formula; space group; system; functional; remark; result; observed
Na2CuSbS4; I-42m; -; DFT (PBEsol); -; V/N 24.0 Å3/atom; -
Nb7Ge; Pm-3; -; DFT (r2SCAN); -; "Poisson's ratio (Hill) 0.324; polycrystalline P-wave velocity 5.676 km/s; shear sound speed (polycrystalline) 2.898 km/s; Θ_D (elastic) 370.7 K"; -
Lu2CCl2; R-3m; -; rev-vdW-DF2; -; effective mass of electrons 0.45 mₑ; -
HfTe5; Cmcm; under uniaxial strain of -1.5% in the [001] direction; r2SCAN+D3(BJ); -; V/N 33.1 Å3/atom; unstrained HfTe5 (Cmcm): volume = 32.95 Å³/atom (diffraction)
NbNi3Ge2; P6_3/mmc; -; AM05; -; average DOS within approximately ±0.4 eV of the Fermi level 0.655 states/eV per atom; -
Zr3TiSe2Te6; P2/m; -; TM; doubtful: it includes the strain energy of another functional's geometry; formation energy from the elements -0.99 eV per atom; -
UPt2Ge2; P4/nmm; -; DFT (PBEsol); -; total magnetic moment per atom 0.44 μB/atom; -
RuSnPb; Ima2; -; PET-OMat-S (machine-learned potential); -; V/N 21.2 Å3/atom; -
LuWO4; C2/c; -; PET-OMat-S (machine-learned potential); -; bulk modulus 159 GPa; -
AlGaPbBr6; R3; -; SevenNet-0+D3(BJ) (machine-learned potential); -; V/N 32.7 Å3/atom; -
Co4NiCu3; R-3m; -; DFT (PBEsol); -; total magnetic moment per atom 0.88 μB/atom; -
TiMoTaC3; P3m1; under uniaxial strain of -2% in the [0001] direction; DFT (r2SCAN); -; V/N 10.5 Å3/atom; -
C14 Nb2Co3Si; -; -; DFT (r2SCAN); -; bulk modulus 249 GPa; -
Hg2CdSn2S5; R3m; keeping the Pb2CdSn2S5 lattice; DFT (r2SCAN); -; "average nearest-neighbor distance 2.667 angstrom; average nearest-neighbor distance at the 6-coordinate Hg site 2.905 angstrom"; -
Sn5Ge10Pb; P3m1; +1% biaxial strain in the (0001) plane; DFT (PBEsol); doubtful; E_strain 1.842 meV per atom; -
Ba2ZnF6; I4/mmm; -2% equibiaxial strain in (110); hybrid DFT (HSE06); -; V/N 15.1 Å3/atom; -